AsSe₃Tl₃ (No. 160), ε_biax = -2% in the (101̄0) plane; WC; cell volume per atom 28 Å3/atom; vs observed: unstrained AsSe3Tl3 (R3m): volume 28.50 Å³/atom (diffraction)